First-principles data

CaHg₂Sb₂ in No. 139
functional: WC
density of states within about 0.2 eV of the Fermi level: 0.475 states/eV per atom

Hf2ZrTiO8 in Pmm2, -2% biaxial strain in the (001) plane
functional: PBEsol
mean electron effective mass: 1.27 m_e

Hf₃P₂S₃ in No. 189, uniaxially strained by +3.6% along [11-20], zero transverse strain
functional: SevenNet-l3i5 (machine-learned potential)
energy relative to the unstrained cell: 16.15 meV/atom
uniaxial stress, positive in tension: 7.211 GPa

Cd2ZnSeTe2 in Imm2
functional: Stillinger-Weber (force field)
bulk modulus: 51 GPa

Ga₂In₂Se₃Te in No. 156, (0001) biaxial strain, ε = -0.8%
functional: PBE0@PBE
calculated smallest direct gap: 1.723 eV

tetragonal stannous oxide, (001) biaxial strain, ε = +0.5%
functional: PBE+D3(BJ)
energy relative to the unstrained cell: 0.448 meV/atom
mean in-plane stress, positive in tension: 0.820 GPa

WSeTe, sheet
functional: r2SCAN
calculated band gap: 1.61 eV

half-Heusler titanium cobalt antimonide in No. 216, at 2 GPa
functional: PBEsol
remark: without LO-TO splitting
highest zone-center phonon frequency: 271 cm-1
observed: TiCoSb (half-Heusler, F-43m) at ambient pressure: highest zone-centre phonon 264 cm⁻¹ (300 K, Raman spectroscopy)

Hg₃MgS₆Zn₂ in No. 156, ε_[0001] = -1.5%, uniaxial
functional: MACE-MPA-0+D3(BJ) (machine-learned potential)
volume: 23.0 Å³/atom

BaO₆SnTi₂ in No. 225
functional: PBE
calculated band gap: 1.48 eV

CuIn₄ in No. 12
functional: PET-MAD-S 1.6 (machine-learned potential)
remark: doubtful: it relaxed to a cell whose proportions differ from the given one's by over 8%
formation energy: 0.06 eV/atom

O₈Ti₃V in No. 12, (100) biaxial strain, ε = +1.5%
functional: PBEsol
largest spin moment on one atom: 0.683 μB
energy relative to the unstrained cell: 4.516 meV/atom
mean in-plane stress, positive in tension: 4.791 GPa

ReS₂Se₂V in No. 156, fixed TaReS₂Se₂ cell
functional: PBE+D3(BJ)
spin polarisation near the Fermi level: -19.13 %
largest spin moment on one atom: 0.541 μB

Ba₂O₆PbRu in No. 12
functional: PBE
formation energy: -1.66 eV/atom

Hg₃Se₂Te₃Zn₂ in No. 160, ε_[11-20] = -1.2%, uniaxial
functional: Stillinger-Weber (force field)
volume: 28.9 Å³/atom

AlBNP in No. 26
functional: HSE06@PBE
calculated smallest direct gap: 1.828 eV

AlAuGa in No. 216, (001) biaxial strain, ε = +3%
functional: SevenNet-0 (machine-learned potential)
energy relative to the unstrained cell: 4.078 meV/atom
mean in-plane stress, positive in tension: 1.367 GPa

w-boron nitride in No. 186
functional: GW (G0W0 from PBEsol)
calculated band gap: 6.72 eV
observed: BN (hexagonal, P63/mmc): band gap 5.9 eV (direct)

FeCoNi2 in Pmm2, +1% uniaxial strain along [001], other dimensions held
functional: r2SCAN
density of states within about 0.2 eV of the Fermi level: 0.902 states/eV per atom
mean Fermi velocity: 2.955 10⁵ m/s
spin polarisation near the Fermi level: -67.81 %
largest spin moment on one atom: 2.975 μB

AlGa₃In₂N₆ in No. 8, (100) biaxial strain, ε = +0.75%
functional: PBEsol
hole mass (harmonic mean over directions): 0.296 m_e
energy relative to the unstrained cell: 1.432 meV/atom
mean in-plane stress, positive in tension: 2.570 GPa

BaCaF₄ in No. 123
functional: GW (G0W0 from PBE)
calculated smallest direct gap: 9.514 eV

wurtzite ZnTe in P63mc
functional: PBEsol
volume: 27.9 Å³/atom
observed: volume 27.59 Å³/atom (diffraction)

rock-salt indium(III) phosphide in No. 225
functional: revPBE
density of states within about 0.2 eV of the Fermi level: 0.551 states/eV per atom
mean Fermi velocity: 6.945 10⁵ m/s

layered hexagonal scandium mononitride, from an initial WZ structure
functional: MACE-MPA-0 (machine-learned potential)
shear modulus (Hill average): 77.98 GPa
Young's modulus (Hill average): 202.5 GPa
energy relative to the rocksalt structure: 86.09 meV/atom
Poisson's ratio (Hill average): 0.299

ZnSnO₃ (zinc tin trioxide) in No. 155, (0001) biaxial strain, ε = -2.4%
functional: HSE06@PBE
calculated band gap: 2.86 eV
observed: unstrained ZnSnO3 (R-3): band gap 3.7 eV (powder, optical absorption)

La₂O₆ScTi in No. 123, at 4.5 GPa
functional: SevenNet-0 (machine-learned potential)
volume: 12.5 Å³/atom

SrCd2S3 in Cmmm
functional: PBEsol
formation energy: -0.84 eV/atom

La₂MgO₆Ti in No. 123
functional: r2SCAN
remark: doubtful
mean electron effective mass: 0.64 m_e

Ge₃S₂Se in No. 164
functional: PET-OMat-S (machine-learned potential)
bulk modulus: 58 GPa

CuS₄ScZn₂ in No. 121
functional: LAK
hole mass (harmonic mean over directions): 1.338 m_e

NiPt₃Te₄ in No. 160
functional: PBE
density of states within about 0.2 eV of the Fermi level: 0.496 states/eV per atom

Ge3Si in P-4m2
functional: r2SCAN
shear modulus (Hill average): 59.13 GPa
Young's modulus (Hill average): 140.8 GPa
elastic constant C11: 164.0 GPa
elastic constant C12: 19.88 GPa
elastic constant C13: 45.26 GPa